Calculations on MoRh (R-3m) (+2% biaxial strain in the (0001) plane) with PBE (remark: without LO-TO splitting) yield a highest zone-center phonon frequency of 170 cm-1.
With PBEsol, we obtain for a sheet of NdLaBr4 (+3% biaxial strain in its plane) a density of states within about 0.2 eV of the Fermi level of 0.977 states/eV per atom, a spin polarisation near the Fermi level of 77.68 %, a largest spin moment on one atom of 3.445 μB, an energy relative to the unstrained cell of 15.73 meV/atom and a mean in-plane stress, positive in tension of 1.863 N/m.
With PBE, we obtain for rhombohedral TlCu3O2 (thallium copper oxide) (R-3m, No. 166) (remark: without LO-TO splitting) a highest zone-center phonon frequency of 601 cm-1.
With PBE+D3(BJ), we obtain for orthorhombic BiClSe (Pnma, No. 62) (at the lattice parameters of BiSCl) a mean distance to the nearest neighbour of 2.813 Å and a mean distance from the Se site to its 3 nearest neighbours of 2.782 Å.
With PBEsol, we obtain for monoclinic As4BGaY2 (Pm, No. 6) a formation energy of -0.6 eV/atom.
Calculations on tetragonal TmVO4 (thulium vanadium oxide) (I41/amd, No. 141) (uniaxial [110] strain of +1%) with PBE yield a lattice constant a of 7.167 Å, a lattice constant c of 6.283 Å, a density of 5.843 g/cm³, a mean distance to the nearest neighbour of 1.820 Å, a shortest distance from O to its first shell of neighbours of 1.723 Å and a longest distance from O to its first shell of neighbours of 1.723 Å. Experimentally, unstrained TmVO4 (I41/amd) has a = 7, c = 6.2 Å (diffraction).
Calculations on tetragonal AsIn2P (P-4m2, No. 115) (ε_biax = +0.8% in the (110) plane) with LDA (remark: without LO-TO splitting) yield a highest zone-center phonon frequency of 304 cm-1.
Calculations on a 2D form of CrBr3 (chromium bromide) (under an in-plane biaxial strain of +0.5%) with WC yield an ionization energy of 6.4 eV.
With PBEsol, we obtain for ScBi2FeO6 (R3) (+2.4% biaxial strain in the (0001) plane, other dimensions held) a mean distance to the nearest neighbour of 2.068 Å, a shortest distance from Sc to its first shell of neighbours of 2.061 Å and a longest distance from Sc to its first shell of neighbours of 2.220 Å.
With PBE+D3(BJ), we obtain for tetragonal Ca2CdZnO4 (calcium cadmium zinc oxide) (P4/mmm, No. 123) a formation energy of -2.1 eV/atom.
Calculations on tetragonal CaF2 (calcium fluoride) (P4/mmm, No. 123) with PBEsol yield a lowest optical phonon at the zone centre (negative if imaginary) of 29.33 cm⁻¹, a mean electronic relative permittivity of 2.369, a long-wavelength refractive index (mean over directions) of 1.539 and a birefringence (extraordinary less ordinary index) of 0.055. As measured, CaF2 (Fm-3m) has a refractive index of 1.4 (approximate) and a size of the birefringence of 0.0025 (evaporated film, from columnar microstructure, optic axis normal to film). As measured, CaF2 (fluorite, Fm-3m) has an electronic permittivity of 2.06 (at optical frequencies).
Calculations on half-Heusler CuMgSb (ε_biax = +1.5% in the (001) plane) with WC yield a density of states within about 0.2 eV of the Fermi level of 0.146 states/eV per atom.
With BLYP, we obtain for rhombohedral GaAlO3 (gallium aluminum oxide) (R32, No. 155) (R32 configuration, 75% heteroatomic pairs) (remark: doubtful: it includes the strain energy of another functional's geometry) an energy relative to the R3c order of 11.36 meV/atom.
With CHGNet 0.3.0 (machine-learned potential), we obtain for MgBe2As2 (P-3m1) a bulk modulus of 86 GPa.
Calculations on alpha-Sn (Fd-3m) (+1% biaxial strain in the (001) plane, other dimensions held) with LDA yield a density of states within about 0.2 eV of the Fermi level of 0.088 states/eV per atom.
Calculations on rhombohedral BiGeSbTe4 (R3m, No. 160) ([1-100], [11-20] shear strain component = +3%) with rev-vdW-DF2 yield an energy relative to the unstrained cell of 2.487 meV/atom and a shear stress of 0.828 GPa.